Computed values

- ErCoSi (Pnma): PBE volume per atom 16.3 Å^3/atom
- thallous bromide, 2D slab, +1.6% biaxial strain in its plane: LDA strain energy per atom 2.414 meV atom⁻¹, mean in-plane 2D stress (positive = tensile) 0.474 N/m
- CdSiZn (P-6m2, no. 187), at 8 GPa: SCAN theoretical E_gap 0.00 eV
- WC-type tungsten mononitride: PBEsol bulk modulus 406 GPa [expt.: bulk modulus = 342 GPa (powder, hydrostatic volume compression)]
- Bi₇Br₃ (C2/m, no. 12), at 3 GPa: PET-OMat-S (machine-learned potential) volume per atom 31.4 Å^3/atom
- AlAuGa (F-43m, no. 216), +4.5% biaxial strain in the (001) plane, other dimensions held: SevenNet-0 (machine-learned potential) strain energy per atom 35.59 meV atom⁻¹, average in-plane stress (tensile positive) 5.873 GPa
- 6H-silicon carbide (P6₃mc, no. 186), started as P63mc (form 1): non-SCC DFTB (tight binding) volume per atom 10.5 Å^3/atom [expt.: volume = 10.36 Å³/atom (6-layer polytype, diffraction)]
- Ba2LaNbO6 (C2/m), -1% biaxial strain in the (100) plane: PET-OMAD-S+D3(BJ) (machine-learned potential) volume per atom 15.5 Å^3/atom [expt.: unstrained Ba2LaNbO6 (C2/m): volume = 16.10 Å³/atom (diffraction)]
- Cd₂Se₂TeZn (P3m1, no. 156): PBEsol theoretical E_gap 0.53 eV
- Si₃Sn₂ (Imm2, no. 44), -0.5% biaxial strain in the (100) plane: GFN1-xTB (tight binding) volume per atom 25.6 Å^3/atom
- CdZnTe2 (R3m): PET-MAD-S 1.6 (machine-learned potential) volume per atom 31.8 Å^3/atom
- tetragonal lead titanium oxide (P4mm, no. 99), +1.5% biaxial strain in the (100) plane: WC (remark: without LO-TO splitting) highest optical phonon frequency at Γ 615 cm-1 [expt.: unstrained PbTiO3 (tetragonal perovskite, P4mm): highest zone-centre phonon = 626.8 cm⁻¹ (ceramic, 300 K, unpolarised Raman)]